{"formula": "K₂TeI₆", "sg": "R3̄", "xc": "r2SCAN+D3(BJ)", "elastic constant C33 [GPa]": 17.25, "elastic constant C44 [GPa]": 5.23, "Poisson's ratio (Hill)": 0.362}
{"formula": "Ni₃Pt₃Ge₄", "sg": "Cm", "xc": "MACE-MPA-0 (machine-learned potential)", "enthalpy of formation [eV/atom]": -0.36}
{"formula": "Cu2AuTe6", "sg": "P-31m", "xc": "HSE06", "DOS near EF (about ±0.2 eV) [states/eV per atom]": 0.422}
{"formula": "GaAlS₂Te", "sg": "Pmm2", "xc": "r2SCAN+rVV10", "direction-averaged hole mass mh (harmonic mean) [m₀]": 1.942}
{"formula": "GaPtMo", "sg": "Cmmm", "case": "at the lattice parameters of MoPtAl", "xc": "HISS+SOC", "remark": "doubtful: it relaxed to a cell whose proportions differ from the given one's by over 8%", "theoretical band-gap energy [eV]": 0.00}
{"formula": "Cu₅Co₃Ti₈", "sg": "P4mm", "xc": "GGA-PBEsol", "theoretical band-gap energy [eV]": 0.00}
{"formula": "Zr4N3", "sg": "R3m", "case": "-0.8% biaxial strain in the (0001) plane", "xc": "r²SCAN", "ε⊥ (normal to the (0001) plane) [%]": 0.496}
{"formula": "TiSn3S6Se2", "sg": "R-3m", "xc": "TASK", "theoretical min. direct gap [eV]": 1.114}
{"formula": "MgK₂Rb₂P₂", "sg": "R3̄m", "xc": "r²SCAN", "electron effective mass [m₀]": 0.25}
{"formula": "In₃YLa₂S₆", "sg": "C2/m", "case": "biaxially strained by +2.25% in the (010) plane", "xc": "PET-OMat-S (machine-learned potential)", "energy relative to the unstrained structure [meV per atom]": 6.825, "mean in-plane normal stress in the tension-positive convention [GPa]": 1.670}
{"formula": "SrLi4Ge3", "sg": "P4/mmm", "xc": "MS-PBEl", "enthalpy of formation [eV/atom]": -0.28}
{"formula": "ZnCdO₂", "sg": "I4₁/amd", "case": "P = 10 GPa", "xc": "GGA-PBEsol", "mean atomic volume [Å³/atom]": 10.9}
{"formula": "HfPb", "sg": "Cmcm", "xc": "GGA-PBEsol", "mean atomic volume [Å³/atom]": 22.9}
{"formula": "C₄H₉NO₄Se", "sg": "Pc", "case": "P = 4.5 GPa", "xc": "HSE06+D3(BJ)", "theoretical min. direct gap [eV]": 4.951, "direction-averaged hole mass mh (harmonic mean) [m₀]": 1.368}
{"formula": "Ga₂AgNaTe₄", "sg": "I4̄2m", "xc": "HSE12s", "theoretical min. direct gap [eV]": 0.922}
{"formula": "La6BiSbSe6", "sg": "Cm", "xc": "MACE-MPA-0 (machine-learned potential)", "remark": "without LO-TO splitting", "highest Γ-point phonon frequency [cm⁻¹]": 172}
{"formula": "Pd₂ScSb", "sg": "P6₃/mmc", "xc": "MN15-L", "DOS near EF (about ±0.4 eV) [states/eV per atom]": 0.522}
{"formula": "Pb₂SeTe", "sg": "Pmn2₁", "xc": "r2SCAN+rVV10", "mass per unit volume [g cm⁻³]": 8.072, "mean NN distance [Å]": 3.069, "a-axis length [Å]": 4.472, "b-axis lattice constant [Å]": 12.66, "c-axis length [Å]": 4.514, "mean Pb-site bond distance (CN = 3) [Å]": 3.082}
{"formula": "HfLaSbO₆", "sg": "P312", "case": "biaxially strained by -0.5% in the (112̄0) plane", "xc": "GGA-PBEsol", "strong-absorption onset (α = 10 μm⁻¹) [eV]": 4.274, "reflectance at 589 nm [%]": 13.18, "refractive index at 589 nm": 2.140, "optical constant k at λ = 589 nm": 0.000, "refractive index at 193 nm": 2.649, "optical constant k at λ = 193 nm": 0.706}
{"formula": "LaAgRb₂Cl₆", "sg": "Fm3̄m", "case": "biaxially strained by -0.75% in the (110) plane", "xc": "HSE06@PBE", "theoretical band-gap energy [eV]": 4.83}
{"formula": "In3Al5PAs7", "sg": "Pm", "xc": "MACE-MPA-0 (machine-learned potential)", "lowest Γ-point phonon frequency excluding acoustic modes (imaginary reported as negative) [cm⁻¹]": 40.93}
{"formula": "BaTeBr", "sg": "Immm", "xc": "PET-OMAD-S (machine-learned potential)", "remark": "without LO-TO splitting", "highest Γ-point phonon frequency [cm⁻¹]": 123}
{"formula": "FeCoPt5", "sg": "R3m", "xc": "r²SCAN", "mass per unit volume [g cm⁻³]": 17.86, "mean NN distance [Å]": 2.633, "a-axis length [Å]": 2.737, "c-axis length [Å]": 46.88, "mean Pt-site bond distance (CN = 12) [Å]": 2.761}
{"formula": "double perovskite MoNiBa₂O₆", "xc": "PBEsol+DMFT", "largest lasting magnetic moment of any d shell in the paramagnetic regime [μB]": 1.865, "largest instantaneous d-shell magnetic moment [μB]": 1.910}
{"formula": "SmS₂", "sg": "P2₁/c", "xc": "HSE06", "magnetic moment [μB/atom]": 1.67}
{"formula": "Ga₃In₃Sb₅As", "sg": "Pm", "xc": "r2SCAN+D3(BJ)", "theoretical band-gap energy [eV]": 0.21}
{"formula": "ZnHg₂MgTe₄", "sg": "R3m", "xc": "GGA-PBEsol", "mass per unit volume [g cm⁻³]": 6.377, "mean NN distance [Å]": 2.738, "a-axis length [Å]": 4.520, "c-axis length [Å]": 44.20, "mean Te-site bond distance (CN = 4) [Å]": 2.768}
{"formula": "rutile VO₂", "case": "parallel spins", "xc": "WC", "theoretical band-gap energy [eV]": 0.00, "expt.": "VO2 (P21/c): band gap 0.6 eV (298 K)"}
{"formula": "CrLi₃O₈", "sg": "I4̄2m", "xc": "PBEsol+SOC", "theoretical band-gap energy [eV]": 0.93}
{"formula": "MoTaN", "sg": "P4/nmm", "case": "P = 1.5 GPa", "xc": "r²SCAN", "mean atomic volume [Å³/atom]": 12.3, "expt.": "MoTaN (P4/nmm) at ambient pressure: volume 12.34 Å³/atom (diffraction)"}
{"formula": "Ga₃Se₂S", "sg": "P3m1", "case": "P = 3 GPa", "xc": "M08-SO", "theoretical band-gap energy [eV]": 3.33}
{"formula": "WMoO₅", "sg": "Amm2", "xc": "r²SCAN", "mean atomic volume [Å³/atom]": 13.2}